Crystal & Space group & System & Functional & Result & experiment \\
\hline
SrSn$_{3}$S$_{4}$ & Pm, No. 6 & - & r²SCAN+rVV10 & rms displacement at 298 K (Sr, a) 0.099 Å; rms displacement at 298 K (Sr, b) 0.093 Å; rms displacement at 298 K (Sr, c) 0.116 Å; rms displacement at 298 K (Sn, a) 0.126 Å; rms displacement at 298 K (Sn, b) 0.112 Å; rms displacement at 298 K (Sn, c) 0.142 Å & - \\
RbMnP$_{2}$O$_{7}$ & P2$_{1}$/c, No. 14 & - & r²SCAN+U shifted to the HSE06 gap & onset of direct absorption at 10 per μm 4.81 eV & - \\
AuSn$_{2}$Sb & R3m, No. 160 & Au-197 Mossbauer data & r²SCAN+rVV10 & quadrupole splitting (Au) 0.31 mm/s; field gradient Vzz (Au) 2.90 ×10²¹ V/m²; field gradient's asymmetry (Au) 0.00 & - \\
NpN & Fm-3m, No. 225 & - & r²SCAN & site moments (Np) 3.18 μB; site moments (N) -0.18 μB & ordered moment = 1.4 μB (polycrystal, for Np) \\
Na$_{2}$Ir(OH)$_{6}$ & P-1, No. 2 & - & r²SCAN+rVV10 & quadrupole coupling size (Ir) 659 MHz; highest NQR line (Ir) 351 MHz & - \\
LaCoN$_{3}$ & C2/m, No. 12 & - & r²SCAN shifted to the HSE06 gap & direct absorption at 589 nm 20 per μm & - \\
NiIr$_{2}$Zn$_{5}$ & I4/mmm, No. 139 & - & r²SCAN & field gradient Vzz (Ir) 8.36 ×10²¹ V/m²; field gradient's asymmetry (Ir) 0.02 & - \\
Pd9PtCu2 & P4/mmm & - & r²SCAN + spin-orbit coupling & orbital moments (spins along c, Pt) 0.113 μB; orbital moments (spins along [110], Pt) 0.214 μB; orbital moments (spins along [110], Cu) 0.006 μB & - \\